Task: estimate the DFT-PBEsol result for LuF3 (space group P-3m1, No. 164).
Answer: ε(0) 11.2
In experiments on LuF3 (Pnma), the static permittivity is 9.093 (along a, 295 K, polarized infrared reflectance).

Task: estimate the DFT-PBEsol result for Sn2Au2InCu (space group R3m, No. 160).
Answer: average volume per atom 21.8 Å³ per atom

Task: estimate the PET-OMAD-S (machine-learned potential) result for WMoNb3 (space group Cmcm, No. 63).
Answer: average volume per atom 16.7 Å³ per atom

Q: What does DFT-HSE06 give for VPt (space group P4/mmm) (+2% biaxial strain in the (001) plane)?
A: The average volume per atom is 14.2 Å³ per atom.
In the lab, unstrained VPt (P4/mmm) shows a volume of 14.08 Å³/atom (diffraction).

Q: What does DFT-r2SCAN give for ordered Al0.5Ga1.5Te3 (space group P1, No. 1) (remark: doubtful)?
A: The average high-frequency dielectric constant is 8.629 and the orientationally averaged refractive index in the long-wavelength limit is 2.938.

Q: What does PET-OMat-S (machine-learned potential) give for Ga2AsBi (space group I-42d)?
A: The bulk modulus is 44 GPa.

Task: estimate the DFT-PBEsol result for ScAlF6 (space group Fm-3m).
Answer: average volume per atom 13.9 Å³ per atom

Task: estimate the HSE06+D3(BJ) result for Sn3HfS3Se5 (space group P3m1, No. 156) (+1% strain applied along the [11-20] axis).
Answer: theoretical electronic band gap 1.07 eV

Q: What does optB88-vdW give for HfSe2 (space group R-3m, No. 166)?
A: The average volume per atom is 26.1 Å³ per atom.

Q: What does DFT-r2SCAN give for scheelite-type VScO4 (space group I41/a, No. 88) (biaxial ε_∥ = -1%, (110) plane)?
A: The minimum optical phonon frequency ω_min at the Γ point (imaginary modes negative) is 184.9 1/cm, the average high-frequency dielectric constant is 5.569 and the orientationally averaged refractive index in the long-wavelength limit is 2.360.

Q: What does DFT-PBEsol give for Nb5Ga (space group P2/m) (+0.75% uniaxial strain along [100]) (remark: doubtful: it relaxed to a cell whose proportions differ from the given one's by over 8%; without LO-TO splitting)?
A: The maximum zone-center phonon frequency (no LO-TO splitting) is 240 1/cm.

Task: estimate the PET-OMAD-S (machine-learned potential) result for GeSi5 (space group Cmc21, No. 36).
Answer: θ_D from the mean sound velocity 468.2 K

Q: What does mBEEF give for GaFe8 (space group I4/mmm, No. 139)?
A: The magnetization M is 2.30 μB per atom.

Q: What does DFT-PBEsol give for ordered Ba0.75Ca0.25Te (space group Cmmm, No. 65) (remark: without LO-TO splitting)?
A: The maximum zone-center phonon frequency (no LO-TO splitting) is 155 1/cm.

Q: What does DFT-PBEsol give for In3AsS3 (space group Cm, No. 8) (uniaxial strain ∥ [001]: +4.5%, transverse dimensions constant) (remark: without LO-TO splitting)?
A: The maximum zone-center phonon frequency (no LO-TO splitting) is 332 1/cm.

Task: estimate the DFT-r2SCAN result for Mn3Al2Hf (space group P4/mmm, No. 123) (strained +5.4% in shear between [100] and [001]).
Answer: average nearest-neighbor distance 2.629 Å, shortest Hf–neighbor distance in the first coordination shell 2.808 Å and maximum first-shell Hf–neighbour separation r_max 3.287 Å